Computed values

With DFT (r2SCAN), we obtain for RhAl (rhodium aluminide) [P2/m, monoclinic] a theoretical density of 7.835 g/cm³, a nearest-neighbor distance averaged over all atoms of 2.549 Å, a lattice parameter a of 4.251 Å, a lattice constant b of 2.886 Å, a c of 6.733 Å and a cell angle beta (conventional cell) of 91.25 degrees. Experimentally, RhAl (Pm-3m) has a density of 8.1 g/cm³ (X-ray). With r2SCAN+rVV10, we obtain for HgSiTe [P3m1, trigonal] (remark: doubtful: two programs disagree under rVV10) a c of 5.427 Å. Calculations on bcc molybdenum (+3% uniaxial strain along [001]) with DFT (r2SCAN) yield a near-Fermi-level density of states (DOS, window half-width ≈ 0.2 eV) of 0.586 states/eV per atom, an average Fermi velocity of 8.093 10⁵ m/s, a direction-averaged Drude plasma frequency of 8.517 eV, an intraband plasma energy for polarisation parallel to the basal plane of 8.541 eV, a c-axis Drude plasma frequency of 8.466 eV and a direction-averaged resistivity scaling figure of merit (ρ_0λ) of 6.312 10⁻¹⁶ Ω m². As measured, Mo (Im-3m) has a product of resistivity and mean free path of 6.2 10⁻¹⁶ Ω m² (film, 295 K, by Fuchs' model, Fuchs-Sondheimer fit of resistivity against thickness). As measured, unstrained Mo (Im-3m) has a plasma energy of 5.78 eV (from infrared Drude fit, optical). Calculations on CsNaZnS2 [C2/c] with DFT (PBEsol) yield a formation energy of -1.06 eV atom⁻¹. With hybrid DFT (HSE06), we obtain for AsO4Ta [Cmc2_1, orthorhombic] a calculated E_g (direct) of 4.340 eV. Calculations on In3Al2P5 [I-4m2] (+1% biaxial strain in the (001) plane) with GFN1-xTB (tight binding) yield a volume of 24.5 Å3/atom. Calculations on intermetallic Ta4NiIr7 [C2/m, monoclinic] (+2% biaxial strain in the (001) plane, other dimensions held) with OFR2 yield a near-Fermi-level density of states (DOS, window half-width ≈ 0.4 eV) of 0.602 states/eV per atom. With SevenNet-0 (machine-learned potential), we obtain for the barium strontium tin oxide BaSr2SnO [P4/mmm, tetragonal] a speed of sound (shear waves, polycrystal) of 2.022 km s⁻¹ and a Debye temperature from elastic wave velocities of 216.7 K. Calculations on the titanium niobium aluminum carbide Ti2NbAlC2 [P3m1, trigonal] with DFT (r2SCAN) yield a lattice parameter a of 3.097 Å, a c of 18.70 Å, a theoretical density of 5.122 g/cm³ and a nearest-neighbor distance averaged over all atoms of 2.247 Å. With DFT (PBEsol), we obtain for intermetallic ZnLaPtAu [R3m, rhombohedral] a direction-averaged resistivity scaling figure of merit (ρ_0λ) of 14.53 10⁻¹⁶ Ω m², an ab-plane ρ × λ of 12.34 10⁻¹⁶ Ω m², a ρ_0 × λ (∥ c) of 22.52 10⁻¹⁶ Ω m², a ν_H of 0.346, a speed of sound (longitudinal, polycrystalline) of 3.519 km s⁻¹ and a speed of sound (shear waves, polycrystal) of 1.709 km s⁻¹. With M06-SX, we obtain for AgTlTe [P4/nmm] a calculated electronic band gap of 0.93 eV. With hybrid DFT (HSE06), we obtain for intermetallic MgSc2Sn [P4/mmm, tetragonal] an incompressibility of 67 GPa.